How well do first-principles methods describe AgC3O2N4H3 (P-1)?

### Volume
| source | value | notes |
|---|---|---|
| r2SCAN+rVV10 | 10.18 Å³/atom | calculated |
| measured | 10.69 Å³/atom | 293 K, diffraction |